Simulation summary

1. CsLi2BaCl5 [P4/mmm]: r2SCAN+rVV10 hole mass (in the ab plane) 1.8 m_e, hole mass (along c) 18 m_e
2. W6Fe7 [R-3m]: r2SCAN elastic constant (C11) 369 GPa, elastic constant (C12) 171 GPa, elastic constant (C13) 114 GPa, elastic constant (C33) 434 GPa, elastic constant (C44) 105 GPa, elastic constant (C14) 5.9 GPa
3. Tl2MnCr2Te6 [C2/m]: r2SCAN+rVV10 states at the Fermi level 0.36 per eV per atom
4. Hf4CoGa [P4/mcc]: r2SCAN field gradient Vzz (Hf) 16.4 ×10²¹ V/m², field gradient's asymmetry (Hf) 0.13, quadrupole coupling size (Hf) 1336 MHz, highest NQR line (Hf) 286 MHz, field gradient Vzz (Co) -2.08 ×10²¹ V/m², field gradient's asymmetry (Co) 0.00
5. anti-K2NiF4-type Ca4P2O: r2SCAN hole mass (in the ab plane) 1.3 m_e, hole mass (along c) 0.52 m_e
6. Mg3Au4Ga2 [C2/m]: r2SCAN mean Bader charge (Mg) 1.63 e, mean Bader charge (Au) -1.33 e, mean Bader charge (Ga) 0.22 e
7. K(HF)(H2PO4) [P21/c]: r2SCAN electron mass (at 20° from the normal to the bc plane) 0.58 m_e, electron mass (across that direction) 0.53 m_e
8. C4H10Bi [P21/c]: r2SCAN + SOC valence spin splitting 0.00 meV, valence spin splitting coefficient α 0.00 eV Å, conduction spin splitting 0.00 meV, conduction spin splitting coefficient α 0.00 eV Å
9. BaGa4Se7 [Pc]: r2SCAN+rVV10 shear modulus 17.4 GPa, Young's modulus 45.0 GPa, Poisson ratio 0.29, density 5.12 g/cm³, hydrostatic bulk modulus 35.3 GPa, universal anisotropy index 0.96 [expt.: Young's modulus 57.6 GPa (single crystal, 289.85 K, nanoindentation)]
10. CaYAl [P63/mmc]: r2SCAN reflectance (450 nm) 44 %, reflectance (550 nm) 53 %, reflectance (633 nm) 59 %, reflectance (650 nm) 59 %
11. Ce3Pa2PuN6 [C2/m]: r2SCAN volume 15.9 Å³ per atom
12. Sr4BiTe2Br [I4/mmm]: r2SCAN + SOC valence spin splitting 0.00 meV, valence spin splitting coefficient α 0.00 eV Å, conduction spin splitting 0.00 meV, conduction spin splitting coefficient α 0.00 eV Å
13. Co2RhGa4 [I4/mmm]: r2SCAN interband ε2 (3 eV) 9.5, interband ε2 (5 eV) 11
14. KGeSe3 [P-1]: r2SCAN+rVV10 shifted to the HSE06 gap calculated onset above band gap 0.22 eV, onset of direct absorption at 10 per μm 2.77 eV, direct absorption at 589 nm 0.00 per μm, efficiency of an ideal solar cell 0.5 μm thick by direct absorption 13.6 %
15. RbKCu2F8 [I-4]: r2SCAN shifted to the HSE06 gap refractive index at 589 nm (across c) 1.74, refractive index at 589 nm (along c) 1.40
16. TlAuCl2F2 [C2/c]: r2SCAN+rVV10 calculated least direct gap 1.58 eV, calculated band gap with spin-orbit coupling 1.61 eV